Calculated properties

| Crystal | Space group | Case | experimental value | Method | Remark | Bulk modulus [GPa] |
|---|---|---|---|---|---|---|
| hexagonal La2NiPdSb2 | P-6m2 | - | - | PET-OMat-S (machine-learned potential) | - | 78 |
| Ag2FeCuP2O8 | P-4 | - | - | PET-OMat-S (machine-learned potential) | doubtful: it relaxed to a cell whose proportions differ from the given one's by over 8% | 53 |
| Ba4Mg3Al | P4/mmm | - | - | PET-OMAD-S (machine-learned potential) | - | 18 |
| rhombohedral CaH4Ti | R-3m | - | - | r²SCAN | - | 83 |
| orthorhombic AlCu2Y2 | Cmmm | - | - | SevenNet-0 (machine-learned potential) | - | 71 |
| tetragonal CrMo6Nb | P4/mmm | - | - | PET-OMat-S (machine-learned potential) | - | 233 |
| tetragonal Ag2InO4 | I4_1/a | - | - | MACE-MPA-0 (machine-learned potential) | - | 121 |
| AlB2-type TaB2 | P6/mmm | on the lattice of MoB2 | TaB2 (AlB2-type hexagonal, P6/mmm): bulk modulus = 336.3 GPa (powder, equation of state from high-pressure X-ray diffraction) | PET-OMat-S (machine-learned potential) | - | 308 |
| Ca3GeSe4 | P4/mmm | on the lattice of Ca3SnSe4 | - | MACE-MPA-0 (machine-learned potential) | - | 42 |
| Cu3GaTe4 | I-42m | on the lattice of Ag3GaTe4 | - | r²SCAN | - | 23 |
| Mn6N | P-31m | - | - | SevenNet-l3i5 (machine-learned potential) | - | 112 |
| cubic tellurium | Pm-3m | at 1.5 GPa | Te (P3121) at ambient pressure: bulk modulus = 23 GPa (measurement temperature between 1 and 300 K) | GGA-PBEsol | - | 66 |
| tetragonal C2La2Ni2SiSn | P4mm | - | - | r²SCAN | - | 114 |
| orthorhombic Al7Pt5Rh2 | Cmmm | - | - | PET-OMat-S (machine-learned potential) | - | 187 |
| tetragonal Pd6ScTe | P4/mmm | - | - | HSE | - | 147 |
| trigonal Bi2Li2Th | P-3m1 | - | - | r²SCAN | - | 39 |